Simulation summary

Crystal  Symmetry  System  Method  Remark  Result  experiment
PtSSe  P-3m1  neutral Pt vacancy (VPt), 24 atoms/cell  r2SCAN+rVV10  -  density of states within about 0.4 eV of the Fermi energy 0.230 states/eV per atom  -
InSiTeS2  -  sheet  PBEsol+D3(BJ)  -  E_vac − E_CBM 4.36 eV  -
CuNiAl3  Cmcm  -  DFT-r2SCAN  -  density of states within about 0.4 eV of the Fermi energy 0.367 states/eV per atom  -
LaCuO3  Imma  neutral interstitial O (O_i), 40 atoms/cell  SOGGA  -  density of states within about 0.4 eV of the Fermi energy 0.388 states/eV per atom  -
InGaZnO4  R3m  Ta substituting for In, 1 in 4  DFT (LDA)  -  theoretical largest energy gap near the Fermi level 1.315 eV; theoretical E_gap (HOMO-LUMO) 0.000 eV  undoped InGaZnO4 (R-3m): band gap 3.5 eV (single crystal)
Zr3Ir2PdAl3(10-10) surface  P-62m  slab thickness = 12.3 Å  MACE-MPA-0 (machine-learned potential)  -  surface energy 1.88 J/m2  -
NbAu2  P6/mmm  In dopant on a Nb site (InNb), 1/9 substitution  OFR2  -  density of states within about 0.4 eV of the Fermi energy 0.467 states/eV per atom  -
barium chromate  I4_1/a  -  DFT-HSE06  -  V/N 15.7 A^3/atom  BaCrO4 (Pnma): volume 15.38 Å³/atom (diffraction)
SrGeV2O8(100) surface  C2/m  slab thickness = 4.2 Å  DFT-PBEsol  -  surface energy 1.64 J/m2  -
TiGa2F8  C2/m  -  DFT (LDA)  -  directional harmonic mean hole mass ⟨1/mh*⟩⁻¹ 1.058 mₑ  -
La3NiInSbS6  P1  dopants close together  DFT-r2SCAN  not the ground state  M_tot per cell 4 μ_B; largest single-site spin moment (m_max) 1.408 μ_B  -
Nb5Se4  I4/m  Ce dopant on a Nb site (CeNb) (12-fold site), 1/15 substitution  DFT-HSE06  -  substitution energy E_sub 1.13 eV  -
CaCu3  R-3m  -  DFT-PBEsol  without LO-TO splitting  highest phonon wavenumber at q = 0 (without LO–TO splitting) 248 cm^-1  -
Au2Cu4Sn3Bi3  P3m1  Zn dopant on an Au site (ZnAu) (next to 6 Bi and 2 Cu), 1/6 substitution  DFT-r2SCAN  doubtful  substitution energy E_sub 0.28 eV  -
Au2SiO3  Cc  -  GW (G0W0@PBEsol)  -  median photon energy of the optical transitions 7.671 eV  -
TiV2Co9  P4/mmm  neutral Ti vacancy (Vac_Ti), 48-atom cell, chemical potentials of the pure elements  SevenNet-0 (machine-learned potential)  -  formation enthalpy 2.74 eV  -
MnPd2O6  P-31m  -  OFR2  -  theoretical Eg 0.86 eV  -
Na2LiLu3Rh3Sb3  Imm2  -  DFT-PBEsol  -  theoretical Eg 0.20 eV  -
Ir4As4Te3Se  R3  -  SCAN0  doubtful: it includes the strain energy of another functional's geometry  energy of mixing ΔE_mix (reference states: IrAsTe and IrAsSe, both in space group P213) 21.42 meV per atom  -
InGaAl2O6  C2/c  -  MACE-MPA-0+D3(BJ) (machine-learned potential)  -  lowest zone-centre optic mode frequency (negative when imaginary) 55.79 cm^-1  -
dicobalt silicide  P6_3/mmc  -  DFT-r2SCAN  -  density of states within about 0.4 eV of the Fermi energy 0.864 states/eV per atom  -
CaLaPd4Ga2  P-6m2  (11-20) surface, 10.9 Å film  DFT-PBEsol  doubtful  density of states within about 0.2 eV of the Fermi energy 0.544 states/eV per atom  -
HfNb2WC3  R3m  Zr substituting for Nb (3-fold site), 1 in 14  DFT-r2SCAN  -  substitution energy E_sub 0.01 eV  -
LaPt6Ge3Si  P-6m2  Au dopant on a Pt site (AuPt) (11-fold site), 1/18 substitution  DFT-HSE06  -  density of states within about 0.4 eV of the Fermi energy 0.309 states/eV per atom  -